GGA-PBEsol predicts that Ba₂CuS₃ in P-6 (under 6 GPa) (remark: doubtful: the average over energy may be far from the value at the Fermi level itself, and can even change the other way) has a N(E) within ~0.2 eV of EF of 0.927 states/eV per atom.
GGA-PBEsol gives CsAgF₃ perovskite in I4/mcm a N(E) within ~0.2 eV of EF of 0.218 states/eV per atom.
LDA predicts that BaCaSi₄ in P2/m (in the unit cell of BaSrSi₄) has a N(E) within ~0.2 eV of EF of 0.231 states/eV per atom.
GGA-PBEsol gives Pt₄SiGe₃ in Pm (biaxial ε∥ = +1%, (100) plane) a N(E) within ~0.2 eV of EF of 0.258 states/eV per atom, a total energy per atom referenced to zero strain of 2.141 meV per atom and a mean in-plane stress σ∥ (positive = tensile) of 2.218 GPa.
Measurements on Ba (Im-3m) find a C11 of 12.6 GPa (single crystal), a C12 of 8 GPa (single crystal) and a C44 of 9.5 GPa (300 K, inelastic neutron scattering). optB88-vdW gives Ba in Im-3m a N(E) within ~0.2 eV of EF of 1.078 states/eV per atom, a mean Fermi speed of 3.592 10⁵ m/s, a stiffness matrix element C11 of 8.52 GPa, a stiffness matrix element C12 of 8.63 GPa and a stiffness matrix element C44 of 10.10 GPa.
PBE+U gives ScCd2NbO6 in P4/mmm (on the lattice of ScCd2VO6) (remark: doubtful) a N(E) within ~0.2 eV of EF of 0.018 states/eV per atom.
revPBE gives δ-Ni₅Ga₃ (uniaxially strained by +2% along [100]) a N(E) within ~0.2 eV of EF of 0.467 states/eV per atom.
GGA-PBEsol gives Ni₃Ag₃Sn₂ in Pm a N(E) within ~0.2 eV of EF of 0.726 states/eV per atom.
r2SCAN+D3(BJ) gives NbNBr in Pmn2₁ (+1.5% strain along the [100] axis, no transverse cell relaxation) a N(E) within ~0.2 eV of EF of 0.423 states/eV per atom, a total energy per atom referenced to zero strain of 2.317 meV per atom and a uniaxial stress (tension positive) of 2.280 GPa.
PW91 gives a sheet of NbO2 (+1.6% uniaxial strain along a shortest lattice vector, other dimensions held) (remark: doubtful: the cells may differ in a second way, such as a distortion that only some of them made, so their differences needn't come from the stated change) a N(E) within ~0.2 eV of EF of 0.671 states/eV per atom.
rev-vdW-DF2 predicts that BiTaSe4 in P-6m2 (+1.5% biaxial strain in the (0001) plane) has a N(E) within ~0.2 eV of EF of 0.782 states/eV per atom.
GGA-PBE gives WCu in Cmmm (in the unit cell of WAg) a N(E) within ~0.2 eV of EF of 0.748 states/eV per atom and a mean Fermi speed of 5.206 10⁵ m/s.